DFT results

Li₂HfF₆ (lithium hexafluorohafnate) (No. 162) by PET-MAD-S 1.6 (machine-learned potential) => mean atomic volume 11 A^3/atom [expt.: volume 11.06 Å³/atom (293 K, diffraction)]
Hf₂CSi (No. 31) by RPBE (remark: doubtful: it includes the strain energy of another functional's geometry) => ΔE_f -0.5 eV/atom
GaAl4Sb5 (Imm2), (100) surface, 8.7 Å film by DFT-PBEsol => surface energy per unit area 0.6 J m-2
ordered Mg₀.₅Cd₀.₅S₀.₅Se₀.₅ (No. 156), point defect V_Cd×, 36-site supercell by DFT (r2SCAN) (remark: doubtful) => net magnetic moment of the simulation cell (spin only) 0.500 μB, maximum site-projected spin moment 0.128 μB
HfNbCN (P3m1), (11-20) surface, 4.6 Å film by SevenNet-l3i5 (machine-learned potential) => surface energy per unit area 2.6 J m-2
zinc-blende GaP (F-43m), (110) surface, 17.3 Å film by DFT-PBEsol => average nearest-neighbor distance 2.340 angstrom, slab thickness between the outermost nuclei 15.80 angstrom, shortest interatomic distance d_min 2.317 angstrom
intermetallic RuAl₂ (No. 164), (10-10) surface, 9.9 Å thick by DFT-PBE => workfunction 4.3 eV
B1 potassium chloride, (110) surface, 11.3 Å thick by hybrid DFT (HSE06) => calculated lowest direct bandgap 5.498 eV [expt.: bulk KCl (Fm-3m): band gap 8.4 eV (direct)]
scandium indium nitride Sc₅InN₆ (No. 65) by B3LYP => calculated widest band gap in the vicinity of the Fermi level 1.857 eV, calculated occupied-unoccupied gap 1.857 eV
intermetallic TiNbMo₂ (No. 44), (010) surface, 4.4 Å thick by PET-OMAD-S (machine-learned potential) => surface energy per unit area 2.5 J m-2
LiCl (Immm), neutral Li interstitial, under +1.6% of biaxial strain in the (110) plane, 32-atom cell by HSE06@PBE => calculated widest band gap in the vicinity of the Fermi level 5.873 eV, calculated occupied-unoccupied gap 1.460 eV, net magnetic moment of the simulation cell (spin only) 1 μB, maximum site-projected spin moment 0.045 μB [expt.: undoped LiCl (Fm-3m): band gap 9.4 eV]
rubidium sodium titanium oxide RbNaTiO₃ (No. 15) by LDA+U => mean atomic volume 14 A^3/atom
AlGa7N8 (F-43m) by HSE06@PBE => calculated VBM–CBM gap 3.0 eV
CdCl₂ (cadmium chloride), point defect Se_Cl in a sheet, 1-in-24 replacement by DFT-PBEsol => net magnetic moment of the simulation cell (spin only) 1 μB, maximum site-projected spin moment 0.464 μB
WGeSi (No. 107), (100) surface, 11.4 Å thick by DFT (LDA) (remark: doubtful: it includes the strain energy of another functional's geometry) => surface energy per unit area 2.7 J m-2
wurtzite cadmium selenide, (10-10) surface, 15.2 Å thick by PBE+D3(BJ) => calculated VBM–CBM gap 1.1 eV [expt.: bulk CdSe (P63mc): band gap 1.7 eV (bulk)]